{"formula": "NaIO3", "sg": "Pnma", "xc": "r2SCAN", "E_f [eV per atom]": -0.96, "measured": "formation enthalpy -481.8 kJ/mol, or -0.9987 eV/atom (298.15 K, National Bureau of Standards evaluation of thermochemical measurements)"}
{"formula": "orthorhombic RhSn", "sg": "Pnma", "xc": "r2SCAN", "E_f [eV per atom]": -0.49}
{"formula": "orthorhombic Cu2GeTe2Se", "sg": "Imm2", "xc": "r2SCAN", "E_f [eV per atom]": -0.15}
{"formula": "orthorhombic Ag3Sb", "sg": "Pmmn", "xc": "r2SCAN", "E_f [eV per atom]": 0.04, "measured": "formation enthalpy 1.13 kJ/mol (powder, EMF of galvanic cells)"}
{"formula": "cubic Cr2Ir", "sg": "Fd-3m", "xc": "r2SCAN", "E_f [eV per atom]": 0.05}
{"formula": "tetragonal Zn5TeSe4", "sg": "I-4m2", "xc": "HSE06+D3", "E_f [eV per atom]": -0.76}
{"formula": "half-Heusler YNiBi", "xc": "r2SCAN", "E_f [eV per atom]": -0.76}
{"formula": "orthorhombic MnFe4Si3", "sg": "Amm2", "xc": "r2SCAN", "E_f [eV per atom]": -0.27}
{"formula": "La3NiZn3", "sg": "Imm2", "xc": "r2SCAN", "E_f [eV per atom]": -0.32}
{"formula": "hexagonal Zr2Fe3Ga", "sg": "P63/mmc", "xc": "r2SCAN", "E_f [eV per atom]": -0.33}
{"formula": "tetragonal Al2GeS", "sg": "I-42d", "xc": "r2SCAN", "E_f [eV per atom]": -0.51}
{"formula": "SrCaMgSi2O7", "sg": "P21", "xc": "r2SCAN", "E_f [eV per atom]": -3.23}